First-principles data

1. CaPd2Al2 (I4/mmm): DFT-r2SCAN energy width of the hyperbolic regime 0.00 eV, chroma C* 14, L* colour parameter 93, a* (CIE 1976 L*a*b*) -4, b* (yellowness/blueness) 14, minimum ħω_p over polarizations 4.01 eV
2. Pd₃Ti (I4/mmm, tetragonal): DFT-r2SCAN formation enthalpy -0.62 eV atom⁻¹; vs experiment: Pd3Ti (P63/mmc): formation enthalpy -260 kJ/mol, or -0.6737 eV/atom (powder, direct synthesis calorimetry)
3. ClCsO₆Sb₄ (P6/mmm, hexagonal): DFT-HSE06 calculated minimum direct energy gap 3.99 eV
4. L1₁-ordered CuPt: DFT-PBEsol phonon-limited (1/ρ)(dρ/dT) at T = 300 K 0.36 % per K